First-principles data

VNiGe (P-6m2) (+3% shear strain between [0001] and [1-100]) was studied in PET-OMAD-S (machine-learned potential), where its strain energy equals 3.017 meV per atom and its shearing stress (τ) equals 2.590 GPa. CaBiSe₂F (P4/nmm) was studied in MS2, where its strong-absorption edge at α = 10 × 10⁴ cm⁻¹ equals 0.981 eV, its 589 nm reflectivity equals 48.42 %, its refractive index at 589 nm equals 2.678, its extinction coefficient k at 589 nm equals 2.691, its refractive index at 193 nm equals 1.540 and its extinction coefficient k at 193 nm equals 1.700. Fr₂KInCl₆ (Fm-3m) was studied in GGA-PBEsol, where its refractive index at 193 nm equals 2.770, its extinction coefficient k at 193 nm equals 0.666, its direction-averaged n(0) equals 1.694 and its double refraction (ne − no) equals 0.000. Within r²SCAN+D3(BJ), Na₂PdBr₆ (R-3) is found to have a heat of formation of -1.17 eV per atom. C₁₁H₂₀N₂S₃ (P1) was studied in SevenNet-0+D3(BJ) (machine-learned potential), where its modulus of rigidity (Hill average) equals 6.10 GPa, its E_VRH equals 16.05 GPa and its Poisson's ratio (Hill) equals 0.316. GeIBr (C2/m) was studied in LDA, where its mean atomic volume equals 30.6 Å^3/atom. Within r²SCAN, Ca₂Ir₄ZnPb₃ (P-4m2) is found to have a calculated bandgap of 0.00 eV. Within optB88-vdW, Ge7Si (P-43m) (remark: doubtful: it includes the strain energy of another functional's geometry) is found to have a heat of formation of 0.01 eV per atom. Hf2Zr2NbS10 (P3m1) (at 0.5 GPa) was studied in OFR2, where its DOS within ~0.4 eV of EF equals 0.207 states/eV per atom. Sr₂OsRhO₆ (R-3) was studied in CHGNet 0.3.0 (machine-learned potential) (remark: without LO-TO splitting), where its highest optical phonon frequency at Γ equals 563 cm⁻¹. Ga₆Al₂Se₅S₃ (P3m1) (+3% biaxial strain in the (0001) plane, other dimensions held) was studied in HSE06+D3, where its calculated bandgap equals 1.78 eV. C₆H₁₈SSi₂ (C2/c) (at 4 GPa) was studied in PBEsol+D3(BJ), where its calculated bandgap equals 5.06 eV. YCuPb (P63/mmc) was studied in GGA-PBEsol, where its mean atomic volume equals 21.8 Å^3/atom. SnSi3Se8 (C2) was studied in N12, where its mean atomic volume equals 27.7 Å^3/atom. Within vdW-DF-cx, Tl₂CuCl₂Br₂ (I4/mmm) (+2% biaxial strain in the (110) plane) is found to have a calculated bandgap of 0.00 eV. Within HSE06+D3, SiI₃At (Pmn2₁) is found to have a mass per unit volume of 4.199 g/cm³, an average distance from each atom to its closest neighbor of 2.454 Å, a unit-cell parameter a of 9.209 Å, a unit-cell parameter b of 7.374 Å, a lattice parameter c of 7.207 Å and a d_avg (I site to first-shell neighbours) of 2.437 Å. Within GFN1-xTB (tight binding), Ag5FCl4 (I4/mmm) (+2.4% biaxial strain in the (001) plane, other dimensions held) is found to have a strain energy of 8.978 meV per atom and an average of the two in-plane principal stresses (tension taken as positive) of 2.529 GPa. La₃RhS₂ (I4/mmm) was studied in r²SCAN, where its mean atomic volume equals 26.1 Å^3/atom. NiAu₄ (I4/mmm) was studied in HSE, where its DOS within ~0.2 eV of EF equals 0.324 states/eV per atom. SrMnBi₂ (I-4m2) (at 3 GPa) was studied in N12, where its magnetic moment per atom equals 0.00 μB per atom. Within r²SCAN, Ni₃Ge (Fm-3m) is found to have a heat of formation of -0.17 eV per atom. Experiment gives Ni3Ge (Pm-3m) a formation enthalpy of -0.303 eV/atom. Within r²SCAN, In₃Al₂N₂P₃ (R3m) (-1% biaxial strain in the (0001) plane) is found to have a strain energy of 2.560 meV per atom and an average of the two in-plane principal stresses (tension taken as positive) of -2.039 GPa. PdTeBr (C2/m) was studied in HSE, where its calculated bandgap equals 0.91 eV. theta-Ni₂Si was studied in r²SCAN, where its mean atomic volume equals 10.7 Å^3/atom. In the lab, Ni2Si (P63/mmc) shows a volume of 10.22 Å³/atom (diffraction). CsKTeF6 (P312) was studied in AK13 (remark: doubtful), where its direction-averaged hole mass mh (harmonic mean) equals 7.987 mₑ. Within GGA-PBEsol, UZn₂P₂O₁₀ (C2/m) (remark: doubtful) is found to have a direction-averaged hole mass mh (harmonic mean) of 2.192 mₑ. stannite Cu₂CdGeSe₄ (I-42m) (-4.5% biaxial strain in the (100) plane, other dimensions held) was studied in r²SCAN, where its strain energy equals 45.55 meV per atom and its average of the two in-plane principal stresses (tension taken as positive) equals -7.575 GPa. AuSn₅Sb₄ (I4/mmm) was studied in GGA-PBEsol, where its mean atomic volume equals 27.0 Å^3/atom. ordered CaAl₁.₅Ga₂.₅ (C222) was studied in r²SCAN+SOC, where its calculated bandgap equals 0.00 eV. YTaO₄ (Cmc2₁) (-3% uniaxial strain along [001]) was studied in r²SCAN, where its direction-averaged hole mass mh (harmonic mean) equals 1.933 mₑ, its strain energy equals 8.212 meV per atom and its axial stress under uniaxial loading (tensile positive) equals -6.414 GPa. Within GGA-PBEsol, Cs₃Cl₂Br (P-6m2) (-0.8% uniaxial strain along [0001]) (remark: doubtful) is found to have a direction-averaged hole mass mh (harmonic mean) of 4.212 mₑ. NbNi₅ (C2/m) was studied in r²SCAN, where its average of the 12 shortest interatomic distances from the Nb site equals 2.551 Å.